Calculated properties

| Crystal | Symmetry | System | measured | Method | Volume per atom [Å^3/atom] |
|---|---|---|---|---|---|
| ordered TaWSe2.5Te1.5 | P3m1 | - | - | PBE+D3(BJ) | 22.0 |
| RuNi3GeSi3 | Pm | - | - | DFT (PBE) | 13.0 |
| ordered Ta0.2Nb0.8N | Cm | -3% biaxial strain in the (001) plane | - | r2SCAN meta-GGA | 10.4 |
| CrVS4 | P-6m2 | - | - | PBE+D3(BJ) | 15.9 |
| cubic LaAlO3 | Pm-3m | +1.6% biaxial strain in the (001) plane | unstrained LaAlO3 (Pm-3m): volume 11.08 Å³/atom (diffraction) | r2SCAN+rVV10 | 11.0 |
| rutile (TiO2) | - | - | volume 10.41 Å³/atom (diffraction) | DFT (PBE) | 10.7 |
| Se | P3121 | - | volume 26.10 Å³/atom (diffraction) | PBE+D3(BJ) | 24.4 |
| CeZr | R-3m | +1.5% biaxial strain in the (0001) plane | - | SevenNet-0 (machine-learned potential) | 25.3 |
| LuScTa2O8 | P2 | - | - | DFT (PBE) | 12.3 |
| TaPb2CGe2 | P3m1 | at 0.5 GPa | - | DFT (PBE) | 22.7 |
| Ge2SbGaTe5 | P3m1 | - | - | rev-vdW-DF2 | 28.3 |
| BaPbTi2O6 | Pmm2 | - | - | SevenNet-0 (machine-learned potential) | 14.1 |
| Na3NbO8 | I-42m | - | - | r2SCAN meta-GGA | 12.2 |
| Ge2SbPO | Cm | -2.25% biaxial strain in the (100) plane | - | DFT (PBEsol) | 21.0 |
| Al3P2As | Imm2 | - | - | PET-OMat-S (machine-learned potential) | 21.7 |
| Hf3Nb3C4 | P3m1 | - | - | DFT (PBEsol) | 13.8 |
| ordered Ge0.75Si0.25 | R3m | - | - | GFN1-xTB (tight binding) | 23.7 |
| InPb2NbO6 | P4/mmm | - | - | SevenNet-0 (machine-learned potential) | 14.4 |
| SnSi2O6 | C2 | -0.8% biaxial strain in the (001) plane | - | DFT (PBE) | 14.7 |
| beta-CdH2O2 | - | - | CdH2O2 (Cm): volume 9.85 Å³/atom (diffraction) | DFT-LDA | 9.1 |
| ordered In0.5Al0.5N | P3m1 | - | - | DFT (PBEsol) | 12.9 |
| GaAlAsSb | R3m | +1.6% biaxial strain in the (0001) plane | - | DFT (PBEsol) | 26.6 |
| wurtzite SiGe | P63mc | - | - | GFN1-xTB (tight binding) | 23.2 |
| ordered CdSe0.5Te0.5 | R3m | -2.4% biaxial strain in the (0001) plane | - | bond-order (force field) | 29.8 |